At the GFN1-xTB (tight binding) level, SnSi4C7 (space group P-6, no. 174) shows a hole conductivity effective mass (directional harmonic mean) of 0.604 m0. According to DFT (PBEsol), ordered Ga0.125Al0.875N (space group Cm, no. 8) has a smallest first-neighbour distance of aluminum of 1.883 angstrom and a longest Al bond length in the first coordination shell of 1.910 angstrom. According to DFT (PBEsol), YScO3 (space group P63/mmc) has a Voigt–Reuss–Hill shear modulus of 72.81 GPa, a VRH-averaged elastic modulus E of 190.2 GPa, a ΔE relative to R-3 of -22.44 meV atom⁻¹, a ν_H of 0.306 and a polycrystalline longitudinal elastic wave velocity v_l of 7.570 km/s. At the RPBE level, TaVO5 (space group Pm, no. 6) (external pressure of 12 GPa) shows a cell volume per atom of 11.6 Å³ per atom. In the lab, TaVO5 (Pnma) at ambient pressure shows a volume of 16.19 Å³/atom (diffraction). According to DFT (PBEsol), CaAg2GeO4 (space group I-42m) (+1.6% uniaxial strain along [100]) has a calculated energy gap of 0.31 eV. At the DFT (PBEsol) level, MgAl3 (space group Cmmm) (-3% biaxial strain in the (001) plane) (remark: doubtful) shows an E(ε) − E(0) of 13.65 meV atom⁻¹. According to PBEsol+D3, trigonal Te (space group P3121, no. 152) (remark: without LO-TO splitting) has a highest-frequency Γ mode without LO–TO splitting of 123 1/cm. When it is measured, the highest zone-centre phonon is 142 cm⁻¹ (Raman). According to MACE-MPA-0 (machine-learned potential), HfTiV2O8 (space group P2) (-0.8% biaxial strain in the (001) plane) has a cell volume per atom of 12.3 Å³ per atom. According to DFT (PBE), TiCoNiGa (space group P4mm, no. 99) has a cell volume per atom of 12.9 Å³ per atom. According to DFT (PBEsol), SnGeSeTe (space group P4mm, no. 99) (-1.5% [100] uniaxial strain) has a calculated energy gap of 0.00 eV. According to DFT-LDA, ordered Hf0.25Zr0.75O2 (space group Amm2, no. 38) has a calculated direct gap E_g,dir of 4.111 eV. According to DFT (r2SCAN), Rh2NiAgAl12 (space group I4/mmm, no. 139) (external pressure of 2 GPa) has a cell volume per atom of 14.7 Å³ per atom. According to AM05, Ni3Sn4 (space group C2/m, no. 12) has a near-Fermi-level density of states (DOS, window half-width ≈ 0.2 eV) of 0.402 states/eV per atom. According to DFT (PBEsol), Sc2Y2AlN5 (space group R3m) (at 20 GPa) has a cell volume per atom of 10.9 Å³ per atom. At the DFT (PBE) level, ZrWO4 (space group Pc, no. 7) shows a mass per unit volume of 8.305 g/cc, a mean distance to the closest neighbouring atom of 2.060 angstrom, an a-axis lattice constant of 5.091 angstrom, a unit-cell edge length b of 5.074 angstrom, a cell length c of 5.374 angstrom and a conventional unit cell angle β of 102.4 °. At the DFT (PBE) level, VFeCoZn (space group P-43m) shows an a-axis lattice constant of 5.709 angstrom.